DFT results

formula & space group & experiment & theory & remark & result \\
\hline
SrBiMnSbO$_6$ & Pc, #7 & - & r2SCAN+U & - & dE_g/dP -57.9 meV/GPa; calculated dE_g/d ln V 6.59 eV; calculated derivative of the smallest direct gap with respect to ln V 6.70 eV; slope of ln(magnetic moment) vs. ln(volume) 0.06; B 114 GPa \\
BaCO$_3$ & Pmmn, #59 & BaCO3 (witherite, Pnma): bulk modulus = 50 GPa (isothermal, pressure derivative assumed 4, DAC compression) & r²SCAN & - & dE_g/dP 20.5 meV/GPa; calculated dE_g/d ln V -1.28 eV; calculated derivative of the smallest direct gap with respect to ln V -1.88 eV; B 62.7 GPa \\
Ba$_2$Y$_2$Zn$_8$O$_{13}$ & Cm, #8 & - & r²SCAN & - & dE_g/dP 9.2 meV/GPa; calculated dE_g/d ln V -1.00 eV; calculated derivative of the smallest direct gap with respect to ln V -1.00 eV; B 109 GPa \\
vacancy-ordered double perovskite Cs$_2$TeBr$_6$ & - & bulk modulus = 14 GPa (powder, synchrotron X-ray diffraction to 10.3 GPa in neon) & r2SCAN+rVV10 & - & dE_g/dP -146 meV/GPa; calculated dE_g/d ln V 2.26 eV; calculated derivative of the smallest direct gap with respect to ln V 1.33 eV; B 15.4 GPa \\
Li$_2$MnSiO$_4$ & Pc, #7 & - & r2SCAN+U & - & dE_g/dP 23.6 meV/GPa; calculated dE_g/d ln V -2.08 eV; calculated derivative of the smallest direct gap with respect to ln V -2.06 eV; slope of ln(magnetic moment) vs. ln(volume) 0.03; B 88.0 GPa \\
VWO$_4$ & P$\bar{1}$, #2 & - & r2SCAN+U & - & dE_g/dP -7.0 meV/GPa; calculated dE_g/d ln V 1.53 eV; slope of ln(magnetic moment) vs. ln(volume) 0.38; B 219 GPa \\
TlBr2F & C2/m & - & r2SCAN+rVV10 & - & dE_g/dP -219 meV/GPa; calculated dE_g/d ln V 2.23 eV; calculated derivative of the smallest direct gap with respect to ln V 1.78 eV; B 10.2 GPa \\
C$_{24}$H$_{27}$NO$_6$ & P1, #1 & - & r2SCAN+rVV10 & - & dE_g/dP -131 meV/GPa; calculated dE_g/d ln V 1.65 eV; calculated derivative of the smallest direct gap with respect to ln V 1.62 eV; B 12.6 GPa \\
C$_{12}$H$_{32}$Cl$_2$CuN$_4$O$_8$ & P$\bar{1}$, #2 & - & r2SCAN+rVV10 & - & dE_g/dP -12.5 meV/GPa; calculated dE_g/d ln V 0.16 eV; calculated derivative of the smallest direct gap with respect to ln V 0.47 eV; B 12.6 GPa \\
La2CuPtO6 & P21/c & - & r²SCAN & - & dE_g/dP -24.6 meV/GPa; calculated dE_g/d ln V 3.82 eV; calculated derivative of the smallest direct gap with respect to ln V 0.27 eV; slope of ln(magnetic moment) vs. ln(volume) 0.09; B 156 GPa \\
α-CaCl$_2$·4H$_2$O & - & - & r2SCAN+rVV10 & - & dE_g/dP 130 meV/GPa; calculated dE_g/d ln V -4.00 eV; calculated derivative of the smallest direct gap with respect to ln V -4.00 eV; B 30.9 GPa \\
NiGeSe$_3$ & C2/m, #12 & - & r2SCAN+rVV10 & - & dE_g/dP -109 meV/GPa; calculated dE_g/d ln V 2.40 eV; calculated derivative of the smallest direct gap with respect to ln V 2.07 eV; B 22.0 GPa \\
ordered Sn$_{0.5}$Ge$_{0.5}$Te & R3m, #160 & - & r2SCAN+rVV10 & - & dE_g/dP -107 meV/GPa; calculated dE_g/d ln V 2.63 eV; calculated derivative of the smallest direct gap with respect to ln V 1.47 eV; B 24.7 GPa \\
Ag3Bi3GeS8 & R-3m & - & r²SCAN & - & dE_g/dP -74.3 meV/GPa; calculated dE_g/d ln V 4.47 eV; calculated derivative of the smallest direct gap with respect to ln V 2.92 eV; B 60.2 GPa \\
Cd$_2$SiS$_4$ & I$\bar{4}$2m, #121 & - & r2SCAN+rVV10 & - & dE_g/dP 104 meV/GPa; calculated dE_g/d ln V -4.05 eV; calculated derivative of the smallest direct gap with respect to ln V -2.16 eV; B 38.9 GPa \\
xenotime TmPO$_4$ & - & bulk modulus = 144 GPa (zircon, 300 K, high-pressure XRD) & r²SCAN & 4f levels left out & dE_g/dP 50.3 meV/GPa; calculated dE_g/d ln V -8.07 eV; calculated derivative of the smallest direct gap with respect to ln V -8.07 eV; B 160 GPa \\
Cu$_2$GaCrO$_4$ & P$\bar{3}$m1, #164 & - & r2SCAN+U & - & dE_g/dP 24.6 meV/GPa; calculated dE_g/d ln V -4.02 eV; calculated derivative of the smallest direct gap with respect to ln V -3.97 eV; slope of ln(magnetic moment) vs. ln(volume) 0.25; B 163 GPa \\
Be(NH$_3$)$_2$F$_2$ & P2$_1$/c, #14 & - & r2SCAN+rVV10 & - & dE_g/dP 137 meV/GPa; calculated dE_g/d ln V -3.33 eV; calculated derivative of the smallest direct gap with respect to ln V -3.33 eV; B 24.3 GPa \\
CsCa(N3)3·H2O & P-1 & - & r²SCAN & - & dE_g/dP -25.8 meV/GPa; calculated dE_g/d ln V 0.42 eV; calculated derivative of the smallest direct gap with respect to ln V 0.32 eV; B 16.2 GPa \\
Ba$_2$ZnSb$_2$ & Ibam, #72 & - & r2SCAN+rVV10 & - & dE_g/dP -26.8 meV/GPa; calculated dE_g/d ln V 0.98 eV; calculated derivative of the smallest direct gap with respect to ln V 1.28 eV; B 36.6 GPa \\
MgCoF$_6$ & R$\bar{3}$, #148 & - & r2SCAN+U & - & dE_g/dP -19.7 meV/GPa; calculated dE_g/d ln V 0.74 eV; calculated derivative of the smallest direct gap with respect to ln V 1.15 eV; slope of ln(magnetic moment) vs. ln(volume) 0.16; B 37.4 GPa \\
SrMg2V2O8 & I41cd & - & r²SCAN & - & dE_g/dP 12.4 meV/GPa; calculated dE_g/d ln V -1.12 eV; calculated derivative of the smallest direct gap with respect to ln V -1.29 eV; B 90.4 GPa \\
MnSc$_2$VO$_6$ & P1, #1 & - & r2SCAN+U & - & dE_g/dP -18.4 meV/GPa; calculated dE_g/d ln V 3.12 eV; calculated derivative of the smallest direct gap with respect to ln V 3.21 eV; slope of ln(magnetic moment) vs. ln(volume) 0.13; B 169 GPa \\
In$_2$Nb$_6$VCl$_{18}$ & R$\bar{3}$, #148 & - & r2SCAN+U & - & dE_g/dP -31.7 meV/GPa; calculated dE_g/d ln V 1.01 eV; calculated derivative of the smallest direct gap with respect to ln V 0.84 eV; slope of ln(magnetic moment) vs. ln(volume) -0.02; B 32.0 GPa \\
C$_{10}$H$_{12}$N$_2$O$_4$S & P$\bar{1}$, #2 & - & r2SCAN+rVV10 & - & dE_g/dP -125 meV/GPa; calculated dE_g/d ln V 1.59 eV; calculated derivative of the smallest direct gap with respect to ln V 1.18 eV; B 12.7 GPa \\
K$_2$ZnBr$_4$ & P2$_1$/m, #11 & - & r2SCAN+rVV10 & - & dE_g/dP -12.5 meV/GPa; calculated dE_g/d ln V 0.18 eV; calculated derivative of the smallest direct gap with respect to ln V 0.18 eV; B 14.5 GPa \\
C$_4$H$_8$Cl$_2$CoO$_2$ & C2/c, #15 & - & r2SCAN+rVV10 & - & dE_g/dP -29.1 meV/GPa; calculated dE_g/d ln V 0.50 eV; calculated derivative of the smallest direct gap with respect to ln V 0.50 eV; slope of ln(magnetic moment) vs. ln(volume) -0.01; B 17.2 GPa \\
InS & P6$_3$/mmc, #194 & - & r2SCAN+rVV10 & - & dE_g/dP -11.5 meV/GPa; calculated dE_g/d ln V 0.33 eV; calculated derivative of the smallest direct gap with respect to ln V 0.33 eV; B 28.8 GPa \\
Sr$_2$GaRhO$_5$ & Cmc2$_1$, #36 & - & r²SCAN & - & dE_g/dP -3.2 meV/GPa; calculated dE_g/d ln V 0.31 eV; B 98.3 GPa \\
Au$_7$P$_{10}$I & P$\bar{6}$2m, #189 & - & r²SCAN & - & dE_g/dP -34.9 meV/GPa; calculated dE_g/d ln V 2.98 eV; calculated derivative of the smallest direct gap with respect to ln V 2.67 eV; B 85.3 GPa \\
CaCrF$_5$ & C2/c, #15 & - & r2SCAN+U & - & dE_g/dP 20.8 meV/GPa; calculated dE_g/d ln V -1.67 eV; calculated derivative of the smallest direct gap with respect to ln V -1.67 eV; slope of ln(magnetic moment) vs. ln(volume) 0.06; B 80.5 GPa \\
CoMn$_3$O$_8$ & P6$_3$mc, #186 & - & r2SCAN+U & - & dE_g/dP -14.4 meV/GPa; calculated dE_g/d ln V 2.24 eV; calculated derivative of the smallest direct gap with respect to ln V 2.16 eV; slope of ln(magnetic moment) vs. ln(volume) 0.61; B 156 GPa \\